Debye temperature: theory against experiment

### SrPd2As2 (I4/mmm)
| source | value | notes |
|---|---|---|
| DFT-PBEsol | 273.8 K | calculated |
| PET-OMAD-S (machine-learned potential) | 255.6 K | calculated |
| DFT (r2SCAN) | 275 K | calculated |
| experiment | 298 K | ThCr2Si2-type, collapsed tetragonal, single crystal, calorimetric, low-temperature heat capacity |

### D022 TiAl3
| source | value | notes |
|---|---|---|
| hybrid DFT (HSE06) | 693.8 K | calculated |
| DFT-PBEsol | 680 K | calculated |
| DFT-PBE | 663.8 K | calculated |
| PET-MAD-S 1.6 (machine-learned potential) | 660.9 K | calculated |
| CHGNet 0.3.0 (machine-learned potential) | 350 K | calculated |
| PET-OMat-S (machine-learned potential) | 640.2 K | calculated |
| DFT (LDA) | 695.6 K | calculated |
| DFT (r2SCAN) | 697.7 K | calculated |
| experiment | 681 K | single crystal, 295 K, from elastic constants, ultrasonic velocities |

### Si (Ia-3)
| source | value | notes |
|---|---|---|
| DFT (r2SCAN) | 680.8 K | calculated |
| MACE-MPA-0 (machine-learned potential) | 552.9 K | calculated |
| GFN1-xTB (tight binding) | 517.7 K | calculated |
| DFT-PBEsol | 608.5 K | calculated |
| spline MEAM (force field) | 712 K | calculated |
| DFT (LDA) | 636.8 K | calculated |
| DFT-PBE | 619.3 K | calculated |
| PET-OMAD-S (machine-learned potential) | 490.9 K | calculated |
| experiment | 517 K | polycrystal, calorimetric, low-temperature heat capacity |

### rhombohedral B4C
| source | value | notes |
|---|---|---|
| hybrid DFT (HSE06) | 1471 K | calculated |
| DFT-PBE | 1416 K | calculated |
| DFT (LDA) | 1413 K | calculated |
| r²SCAN+D3 | 1464 K | calculated |
| DFT (r2SCAN) | 1462 K | calculated |
| PBE0 | 1474 K | calculated |
| optB86b-vdW | 1407 K | calculated |
| B3LYP | 1500 K | calculated |
| experiment | 1300 K | rhombohedral |
| experiment | 1480 K | polycrystal, from elastic constants, ultrasonic pulse-echo overlap |
| experiment | 1370 K | calorimetric |

### anti-post-perovskite V3PN
| source | value | notes |
|---|---|---|
| DFT (r2SCAN) | 671 K | calculated |
| experiment | 489 K | polycrystal, calorimetric, T^3 term of low-temperature heat capacity |

### hexagonal Pd2Si
| source | value | notes |
|---|---|---|
| DFT-PBE | 311 K | calculated |
| DFT (LDA) | 339 K | calculated |
| hybrid DFT (HSE06) | 336 K | calculated |
| PBE0 | 325 K | calculated |
| MS2 | 340 K | calculated |
| DFT-PBEsol | 333 K | calculated |
| DFT (r2SCAN) | 321 K | calculated |
| revPBE | 303 K | calculated |
| experiment | 337 K | calorimetric, low-temperature specific heat |

### Cr2AlC MAX phase (P63/mmc)
| source | value | notes |
|---|---|---|
| DFT-PBE | 732 K | calculated |
| DFT (r2SCAN) | 738 K | calculated |
| DFT (LDA) | 779 K | calculated |
| HSE06+D3 | 703 K | calculated |
| DFT-PBEsol | 766 K | calculated |
| hybrid DFT (HSE06) | 811.3 K | calculated |
| PBE+D3 | 759 K | calculated |
| revPBE+D3 | 774 K | calculated |
| experiment | 673 K | polycrystal, calorimetric, low-temperature heat capacity |
| experiment | 644 K | polycrystal, from elastic constants, ultrasonic speeds of sound |

### body-centered cubic Mo
| source | value | notes |
|---|---|---|
| DFT (r2SCAN) | 467.5 K | calculated |
| DFT (LDA) | 469 K | calculated |
| DFT-PBE | 455.6 K | calculated |
| hybrid DFT (HSE06) | 497.7 K | calculated |
| B3LYP | 455 K | calculated |
| SevenNet-l3i5 (machine-learned potential) | 244 K | calculated |
| optB86b-vdW | 458 K | calculated |
| DFT-PBEsol | 467.1 K | calculated |
| experiment | 450 K | compiled low-temperature limit |
| experiment | 474 K | from the elastic constants, on a single crystal |

### chalcopyrite ZnSiAs2 (I-42d)
| source | value | notes |
|---|---|---|
| WC | 365.6 K | calculated |
| PET-OMat-S (machine-learned potential) | 366.3 K | calculated |
| PET-OMAD-S (machine-learned potential) | 362 K | calculated |
| DFT (r2SCAN) | 382 K | calculated |
| DFT-PBEsol | 364.8 K | calculated |
| DFT-PBE | 358.3 K | calculated |
| PET-OMAD-S+D3(BJ) (machine-learned potential) | 362.3 K | calculated |
| experiment | 347 K | chalcopyrite, calorimetric, 0 K value, low-temperature specific heat |
| experiment | 336 K | chalcopyrite |
| experiment | 346.6 K | calorimetric, T to 0 K, heat capacity |

### half-Heusler ZrNiSn
| source | value | notes |
|---|---|---|
| MACE-MPA-0+D3(BJ) (machine-learned potential) | 374.5 K | calculated |
| DFT (r2SCAN) | 397.7 K | calculated |
| DFT-PBE | 381.7 K | calculated |
| SevenNet-0 (machine-learned potential) | 247.9 K | calculated |
| BLYP | 359.3 K | calculated |
| PET-OMAD-S (machine-learned potential) | 369 K | calculated |
| DFT-PBEsol | 393.9 K | calculated |
| WC | 393.6 K | calculated |
| experiment | 398 K | from elastic constants, speeds of sound |

### V3AsN (Cmcm)
| source | value | notes |
|---|---|---|
| DFT (r2SCAN) | 504 K | calculated |
| experiment | 364 K | polycrystal, calorimetric, T^3 term of low-temperature heat capacity |

### CaFe2O4-type SrY2O4
| source | value | notes |
|---|---|---|
| r²SCAN, from the elastic constants | 482 K | calculated |
| DFT (r2SCAN) | 485 K | calculated |
| experiment | 471 K | ceramic, from elastic constants, 98.8% dense, sound velocity |